First-principles data

Within PBEsol+DMFT, VInBiF6 in P3 is found to have a largest lasting moment of a d shell in the paramagnet of 2.962 μB and a largest instantaneous moment of a d shell of 3.002 μB.
Within PET-MAD-S 1.6+D3(BJ) (machine-learned potential), InGa4Sb3P2 in Imm2 is found to have a shear modulus (Hill average) of 33.66 GPa, a Young's modulus (Hill average) of 84.70 GPa, a highest zone-centre vibration of the computed cell of 354.5 cm⁻¹, an energy of mixing from InGa4Sb5 and InGa4P5 in the Imm2 structure of 51.72 meV/atom, a Poisson's ratio (Hill average) of 0.258 and a Vickers hardness (empirical estimate) of 5.083 GPa.
KBiSe2 in R3m (pressure: 3 GPa) was studied in r2SCAN, where its lowest optical phonon at the zone centre (negative if imaginary) equals 70.21 cm⁻¹, its mean electronic relative permittivity equals 8.204 and its long-wavelength refractive index (mean over directions) equals 2.864.
Within r2SCAN, C40 CrSi2 is found to have a lattice constant a of 4.366 Å, a lattice constant c of 6.316 Å, a density of 5.167 g/cm³, a mean distance to the nearest neighbour of 2.453 Å, a shortest distance from Cr to its first shell of neighbours of 2.455 Å and a longest distance from Cr to its first shell of neighbours of 2.525 Å. As measured, CrSi2 (P6222) has a = 4.42, c = 6.35 Å (C40) and a density of 4.99 g/cm³ (298 K, X-ray density).
Within LDA, TiNbGaC in P-6m2 is found to have a volume of 13.5 Å³/atom.
MgGeP2 in I-42d (+2.4% [001] uniaxial strain, lateral dimensions fixed) was studied in r²SCAN+D3(BJ), where its energy relative to the unstrained cell equals 3.382 meV/atom and its uniaxial stress, positive in tension equals 2.069 GPa.
Within PET-MAD-S 1.6 (machine-learned potential), Pd5Pb in C2/m is found to have a volume of 16.2 Å³/atom.
Cu3Au-type ZrPt3 was studied in revTPSS, where its volume equals 16.0 Å³/atom. Experimentally, ZrPt3 (Pm-3m) has a volume of 15.88 Å³/atom (diffraction).